Q: What does PBE give for PrNi3Ga9 in #155?
A: The formation energy per atom is -0.43 eV/atom.

Task: estimate the PBEsol result for WSnS4 in #65 (at 3 GPa).
Answer: atomic volume 20.2 Å^3/atom

Q: What does PBE give for L12 Pt3Pb in #221?
A: The density of states within about 0.2 eV of the Fermi energy is 0.288 states/eV per atom, the ⟨v_F⟩ is 2.923 10⁵ m/s, the VRH shear modulus G is 44.55 GPa, the Young's modulus (Voigt–Reuss–Hill average) is 123.1 GPa, the elastic stiffness coefficient c11 is 216.8 GPa and the elastic stiffness coefficient c12 is 150.6 GPa.

Task: estimate the PET-OMAD-S (machine-learned potential) result for HfTiVN3 in #156.
Answer: atomic volume 9.7 Å^3/atom

Task: estimate the MACE-MPA-0 (machine-learned potential) result for TaRuO4 in #14 (+3.6% uniaxial strain along [001]).
Answer: E_strain 11.04 meV per atom and σ (uniaxial, tension positive) 9.411 GPa

Task: estimate the PBE result for LaYLu2O6 in #155.
Answer: atomic volume 14.4 Å^3/atom

Task: estimate the BLYP result for BaCaMoWO8 in I-4.
Answer: atomic volume 16.0 Å^3/atom

Task: estimate the PBEsol+D3(BJ) result for InGa6AlN8 in #8 (+1.5% uniaxial strain along [100]).
Answer: m_h* (harmonic average over directions) 0.509 mₑ

Q: What does GW (G0W0 from PBE) give for zinc oxide in #216?
A: The calculated min. direct gap is 1.524 eV.
As measured, ZnO (F-43m) has a band gap of 3.27 eV (zinc blende).

Q: What does PBEsol give for GeSi3O8 in Immm (-1.5% uniaxial strain along [010]) (remark: doubtful)?
A: The E_strain is 3.175 meV per atom.

Q: What does rev-vdW-DF2 give for Ga3B3N5As in #156?
A: The atomic volume is 13.4 Å^3/atom.

Q: What does TPSS give for Hf2MoWSi8 in #21?
A: The density of states within about 0.4 eV of the Fermi energy is 0.294 states/eV per atom.

Task: estimate the r²SCAN result for PbSiO3 in Pm-3m.
Answer: formation energy per atom -2.00 eV/atom
Experiment gives PbSiO3 (phase not stated) a formation enthalpy of -1145 kJ/mol, or -2.3734 eV/atom (298 K).

Task: estimate the PBE0 result for alpha-quartz GeO2 in P3221.
Answer: calculated bandgap energy 6.10 eV
In the lab, GeO2 (P3221) shows a band gap of 6.6 eV (hexagonal, quartz type).

Task: estimate the PBE result for TiTa2NbO8 in #47.
Answer: density of states within about 0.4 eV of the Fermi energy 0.484 states/eV per atom, spin polarization near E_F 18.38 % and largest local magnetic moment (spin contribution) 0.406 Bohr magnetons

Task: estimate the PBE result for Mn2HgSn in Pmmm.
Answer: a 3.118 Å, lattice parameter b 3.775 Å, c 6.128 Å, mass density 9.880 g/cm^3, ⟨d_NN⟩ 2.879 Å and shortest center-to-vertex distance in the Sn coordination polyhedron 2.870 Å

Task: estimate the SevenNet-0 (machine-learned potential) result for CaLaAlO4 in #107.
Answer: wavenumber of the lowest-lying optical phonon at the Brillouin zone centre (negative if imaginary) 117.9 cm-1

Q: What does PBE+U give for Sr4LaV5O15 in C2/m?
A: The largest local magnetic moment (spin contribution) is 1.400 Bohr magnetons.

Q: What does GFN1-xTB (tight binding) give for Ga3AlN4 in Pm (+4.5% shear strain between [010] and [001])?
A: The E_strain is 4.402 meV per atom and the τ_shear is 2.445 GPa.

Task: estimate the PET-OMAD-S (machine-learned potential) result for HfZrSe4 in #166.
Answer: atomic volume 21.1 Å^3/atom

Q: What does PET-MAD-S 1.6 (machine-learned potential) give for GeScBiTe4 in #119 (+2% uniaxial strain along [001])?
A: The E_strain is 3.188 meV per atom and the σ (uniaxial, tension positive) is 1.516 GPa.

Q: What does PBEsol give for WC-type vanadium nitride?
A: The ⟨v_F⟩ is 2.613 10⁵ m/s.

Q: What does PET-OMat-S (machine-learned potential) give for TaNbVN3 in #156 (-1.5% uniaxial strain along [0001])?
A: The atomic volume is 10.2 Å^3/atom.

Task: estimate the PBEsol result for ZrGe3O8 in #47.
Answer: atomic volume 10.4 Å^3/atom

Task: estimate the PBE result for K3Mn2Tl in #64.
Answer: net magnetization 1.46 μB per atom

Q: What does WC give for disilicon dinitride oxide in #36 (+3% biaxial strain in the (100) plane)?
A: The m_h* (harmonic average over directions) is 2.012 mₑ.

Q: What does PBE+D3(BJ) give for Mg2PTe2 in P63/mmc?
A: The atomic volume is 23.1 Å^3/atom.

Task: estimate the optB88-vdW result for SrZn2Ge2 in #139.
Answer: formation energy per atom -0.37 eV/atom

Task: estimate the PET-OMat-S (machine-learned potential) result for Ni5AuSn2 in #38.
Answer: VRH shear modulus G 51.86 GPa and Young's modulus (Voigt–Reuss–Hill average) 139.9 GPa

Q: What does LDA give for In3N2Sb in #119?
A: The atomic volume is 20.2 Å^3/atom.

Q: What does PBEsol give for cubic antiperovskite Ca3NP?
A: The m_h* (harmonic average over directions) is 0.229 mₑ, the VRH shear modulus G is 56.80 GPa, the Young's modulus (Voigt–Reuss–Hill average) is 133.3 GPa, the elastic stiffness coefficient c11 is 161.3 GPa and the elastic stiffness coefficient c12 is 21.38 GPa.

Q: What does PBEsol give for SnO2 in P3221?
A: The atomic volume is 16.5 Å^3/atom.
In the lab, SnO2 (P42/mnm) shows a volume of 11.91 Å³/atom (diffraction).